DFT results

compound; space group; system; measured; method; remark; ΔH_f [eV/atom]
Nb2CTi; No. 166; -; -; DFT (PBE); -; -0.34
PbCdPt3Ca3; No. 166; -; -; DFT (r2SCAN); doubtful: it relaxed to a cell whose proportions differ from the given one's by over 8%; -0.34
MnCdPI; No. 8; -; -; optB86b-vdW; doubtful: it includes the strain energy of another functional's geometry; -0.14
Sn5Ge7; No. 5; -; -; DFT (r2SCAN); -; 0.19
ordered Ge0.9Si0.1; No. 44; -; -; DFT (PBEsol); -; 0.01
Sr3O2Se; No. 164; -; -; SevenNet-0 (machine-learned potential); -; -2.40
ordered CdSe0.375Te0.625; No. 6; Pm chemical order, 46% hetero-pairs; -; DFT (r2SCAN); -; -0.62
ordered CdSe0.5Te0.5; No. 123; -; -; DFT (r2SCAN); -; -0.48
MgZnO2; P3m1; -; -; vdW-DF-cx; -; -2.31
Na2CoMnF7; Imma; -; -; PBE+U; -; -2.76
Cr3Te4; -; sheet; -; DFT-LDA; -; 0.08
Lu2Pt8GaSb; R3m; -; -; SevenNet-0 (machine-learned potential); -; -0.72
CuTi; No. 187; -; CuTi (P4/nmm): formation enthalpy = -19.2 kJ/mol (powder, high-temperature calorimetry); BLYP; -; 0.08
α-PbO2-type GeO2; -; -; GeO2 (quartz type, P3121): formation enthalpy = -131.7 kcal/mol; DFT (PBEsol); doubtful; -1.76
Ga2Cu2SSe3; No. 5; -; -; DFT-LDA; -; -0.54
Pb4AgSe4S4; No. 160; -; -; DFT (r2SCAN); doubtful: it includes the strain energy of another functional's geometry; -0.16